## MnSbS<sub>2</sub>Br in C2/m, ferromagnetic configuration
DFT-PBE results
volume: 24.0 Å³/atom
measured: MnSbS2Br (C2/m): volume = 23.38 Å³/atom (diffraction)

## ScNi in Pm-3m, (001) biaxial strain, ε = -1.5%
DFT (LDA) results
remark: doubtful: the k-mesh, or the interpolation on it, may be too coarse
density of states within about 0.2 eV of the Fermi level: 0.618 states/eV per atom

## GaAs in P6<sub>3</sub>/mmc
GFN1-xTB (tight binding) results
volume: 19.8 Å³/atom
measured: GaAs (F-43m): volume = 22.59 Å³/atom (diffraction)

## BiSbI<sub>6</sub>, atomically thin sheet, isotropic in-plane strain of +1.6%
DFT (LDA) results
electron affinity: 4.16 eV

## TaW3S4Se4 in P3m1
GFN1-xTB (tight binding) results
density of states within about 0.4 eV of the Fermi level: 0.264 states/eV per atom

## SnZrPb<sub>2</sub>O<sub>6</sub> in P4mm
DFT-PBEsol results
hole mass (harmonic mean over directions): 0.661 m_e

## FeMn<sub>2</sub>Rb<sub>2</sub>O<sub>4</sub> in C2/c
DFT-r2SCAN results
net magnetic moment: 0.00 μB/atom

## Zn<sub>4</sub>S<sub>2</sub>SeTe in P3m1
HSE06@PBE results
computed band gap: 1.27 eV

## AlGaPSb in R3m, (10-10) biaxial strain, ε = -1.5%
PET-OMat-S (machine-learned potential) results
energy relative to the unstrained cell: 4.583 meV/atom
mean in-plane stress, positive in tension: -1.948 GPa

## InN, uniaxial [0001] strain of -1.5%
PET-MAD-S 1.6 (machine-learned potential) results
volume: 15.4 Å³/atom
measured: unstrained InN (P63mc): volume = 15.39 Å³/atom (diffraction)

## BiNbCl in P3m1
vdW-DF2 results
formation energy: -0.43 eV/atom

## VTaN<sub>2</sub> in Imm2, uniaxial [010] strain of -4.5%
DFT-PBE results
energy relative to the unstrained cell: 53.37 meV/atom
uniaxial stress, positive in tension: -39.00 GPa

## ScYO<sub>3</sub> in P6<sub>3</sub>/mmc
PET-MAD-S 1.6 (machine-learned potential) results
volume: 13.5 Å³/atom

## orthorhombic Ca2Si in Pnma, -3% uniaxial strain along [010]
DFT-PBEsol results
mean electron effective mass: 0.16 m_e

## La2Y2Al2O9 in P3m1
DFT-r2SCAN results
volume: 13.0 Å³/atom

## VNbO<sub>5</sub> in Cm, (001) biaxial strain, ε = +0.8%
DFT-PBEsol results
lowest optical phonon at the zone centre (negative if imaginary): 44.73 cm⁻¹
mean electronic relative permittivity: 5.879
long-wavelength refractive index (mean over directions): 2.425

## Cs2ZrF6 in P-3m1
HSE06@PBE results
computed smallest direct gap: 9.586 eV

## Ga<sub>2</sub>AlMn<sub>2</sub> in Cmmm
DFT-r2SCAN results
density of states within about 0.2 eV of the Fermi level: 0.454 states/eV per atom
spin polarisation near the Fermi level: -24.00 %
largest spin moment on one atom: 3.361 μB

## bütschliite CaK<sub>2</sub>C<sub>2</sub>O<sub>6</sub>, (10-10) biaxial strain, ε = -1%
DFT-PBEsol results
remark: without LO-TO splitting
highest zone-center phonon frequency: 1425 cm-1
measured: unstrained CaK2C2O6 (R-3m): highest zone-centre phonon = 1401 cm⁻¹ (Raman spectroscopy)

## CrTaSe4 in P-6m2
DFT-PBE results
remark: doubtful: it includes the strain energy of another functional's geometry
formation energy: -0.59 eV/atom

## VCrO<sub>3</sub> in R3c
LAK results
computed band gap: 0.61 eV

## cubic TiBaO<sub>3</sub> in Pm-3m, shear strain of +5.4% between the [001] and [110] directions
DFT-PBE results
mean electron effective mass: 0.59 m_e
measured: unstrained TiBaO3 (phase not stated): electron mass = 10 m_e (smallest effective mass, slightly oxygen-deficient)

## PbZrO3 in Pm-3m, on the lattice of PbTiO3
DFT-PBE results
computed smallest direct gap: 2.467 eV

## ordered Sr<sub>0.5</sub>Ba<sub>0.5</sub>F<sub>2</sub> in P4/mmm
DFT-r2SCAN results
remark: doubtful
hole mass (harmonic mean over directions): 2.886 m_e